* LiCuIn2Se4 [I-4]: DFT (LDA) calculated minimum direct energy gap 0.496 eV; vs lab value: LiCuIn2Se4 (alloy, I-42d): band gap = 1.5 eV
* Al2InN3 [P-3m1]: mBJ calculated minimum direct energy gap 3.563 eV
* MoSe2, sheet: DFT-PBE calculated minimum direct energy gap 1.581 eV
* Mg3Zn5O8 [P3m1], +2% biaxial strain in the (11-20) plane: HSE06@PBE calculated minimum direct energy gap 2.780 eV
* orthorhombic FeS₂: WC calculated minimum direct energy gap 1.189 eV
* InTlS2-III [P63/mmc]: rSCAN calculated minimum direct energy gap 1.663 eV; vs lab value: InTlS2 (layered, C2/c): smallest direct gap = 2.58 eV (10 K, absorption and reflection spectroscopy)
* WHfLi₂O₆ [#146], ε_[0001] = +2.4%, uniaxial: HSE06@PBE calculated minimum direct energy gap 4.857 eV
* anatase-type ZrO₂, +3% (001) biaxial strain, out-of-plane dimension fixed: DFT-PBE calculated minimum direct energy gap 3.836 eV; vs lab value: unstrained ZrO2 (monoclinic, P21/c): smallest direct gap = 5.3 eV (electron energy loss spectroscopy)
* ordered Sn₀.₅Ge₁.₅SiN₄ [#6], +1.6% (001) biaxial strain, out-of-plane dimension fixed: HSE06@PBE calculated minimum direct energy gap 3.387 eV
* Sb2O3 [P-3m1], at 3 GPa: HSE06@PBE calculated minimum direct energy gap 1.516 eV; vs lab value: Sb2O3 (orthorhombic, Pccn) at ambient pressure: optical gap = 3.3 eV
* Hf₃SnO₈ [#156]: HSE06@PBE calculated minimum direct energy gap 5.628 eV
* ZrSiC2 [R3m], at 5 GPa: LAK calculated minimum direct energy gap 1.181 eV
* Bi₂YO₄Cl [#123]: HSE06@PBE calculated minimum direct energy gap 2.817 eV
* BiAlO3 [R3m], +0.5% biaxial strain in the (0001) plane: HSE06@PBE calculated minimum direct energy gap 4.037 eV
* InScSiGeO₇ [#1]: DFT-PBE calculated minimum direct energy gap 3.384 eV
* AlB3As4 [Imm2]: r²SCAN+D3(BJ) calculated minimum direct energy gap 1.022 eV
* TaAlPb₂O₆ [#123]: WC calculated minimum direct energy gap 1.408 eV
* FeCrO₃ [#161], +2% (0001) biaxial strain, out-of-plane dimension fixed: DFT-PBE calculated minimum direct energy gap 0.612 eV; vs lab value: unstrained FeCrO3 (alloy, R-3c): band gap = 1.67 eV (diffuse reflectance at room temperature)
* BPO4 [P3121], at 15 GPa: DFT-PBE calculated minimum direct energy gap 7.895 eV
* CaCsI₂Br [#47], -2% isotropic strain within the (001) plane: DFT (LDA) calculated minimum direct energy gap 3.409 eV
* ordered SnIn₀.₅Al₁.₅O₄ [#8]: HSE06@PBE calculated minimum direct energy gap 2.697 eV
* HfGeSi₄N₈ [#6], -2.4% isotropic strain within the (001) plane: GFN1-xTB (tight binding) calculated minimum direct energy gap 2.056 eV
* ordered Ba₀.₅Sr₀.₅HfO₃ [#123]: DFT (LDA) calculated minimum direct energy gap 3.764 eV
* Be2C [Fm-3m], +0.8% biaxial strain in the (110) plane: DFT-PBEsol calculated minimum direct energy gap 3.920 eV
* Sb₂STe₂, two-dimensional structure: PBE0@PBE calculated minimum direct energy gap 1.815 eV
* ordered Cd₀.₁₂₅Mg₀.₈₇₅S₀.₇₅Te₀.₂₅ [#156]: HSE06@PBE calculated minimum direct energy gap 1.540 eV
* defect chalcopyrite Ga₂ZnSe₄, -1% isotropic strain within the (001) plane: DFT-r2SCAN calculated minimum direct energy gap 2.051 eV; vs lab value: unstrained Ga2ZnSe4 (defect chalcopyrite, I-4): band gap = 2.2 eV (298 K, approximate)
* CaSc₂S₄ [#141], constrained to the Lu₂CaS₄ lattice: PW91 calculated minimum direct energy gap 1.975 eV
* B2 CsCl, -0.75% isotropic strain within the (001) plane: DFT-r2SCAN calculated minimum direct energy gap 5.831 eV; vs lab value: unstrained CsCl (Pm-3m): band gap = 8.3 eV
* In2AlP2As [Imm2], on the lattice of In2GaP2As: DFT-PBEsol calculated minimum direct energy gap 0.988 eV
* HfZr3O8 [Amm2], -3% biaxial strain in the (001) plane: DFT-r2SCAN calculated minimum direct energy gap 4.979 eV
* Al₂Ga₄P₃Sb₃ [#115]: PW91 calculated minimum direct energy gap 0.273 eV